DFT results

Cs2Au3TlSb2 (space group P-3m1) by GGA-PBEsol -> atomic volume 39 Å3/atom
PaBi (space group R-3m) by r2SCAN meta-GGA -> atomic volume 32 Å3/atom
Tl2AgCuI4 (space group I-42m) by r2SCAN+rVV10 -> atomic volume 32 Å3/atom
tetragonal scheelite TlReO4 by HSE06+D3 -> atomic volume 19 Å3/atom [measured: TlReO4 (P21/c): volume = 18.22 Å³/atom (diffraction)]
Si2B3O4N3 (space group Cm), non-spin-polarized by r2SCAN meta-GGA -> atomic volume 12 Å3/atom
YRu2B2 (space group Fddd) by r2SCAN meta-GGA -> atomic volume 14 Å3/atom
Li4Ti11B6O12 (space group P2_1/m) by r2SCAN meta-GGA -> atomic volume 9 Å3/atom
Tl4BaV2O8 (space group I4_1/a) by r2SCAN meta-GGA -> atomic volume 19 Å3/atom
BaPtHI (space group R3m) by HSE06 hybrid DFT -> atomic volume 33 Å3/atom
ordered LaAs0.25P0.75 (space group Pm-3m) by r2SCAN+rVV10 -> atomic volume 28 Å3/atom
K3CuMo2O8 (space group P21/c) by r2SCAN meta-GGA -> atomic volume 17 Å3/atom
PbICl3 (space group C2/m) by r2SCAN+rVV10 -> atomic volume 32 Å3/atom
K3LiAu2P2 (space group C2/m) by r2SCAN+rVV10 -> atomic volume 25 Å3/atom
Tl2Ba2O5 (space group Pnma) by r2SCAN meta-GGA -> atomic volume 18 Å3/atom [measured: volume = 18.17 Å³/atom (diffraction)]
Na2(NO3)Br (space group Pnma) by r2SCAN+rVV10 -> atomic volume 16 Å3/atom
CdP2 (space group Pna21) by HSE06 hybrid DFT -> atomic volume 23 Å3/atom [measured: volume = 23.07 Å³/atom (diffraction)]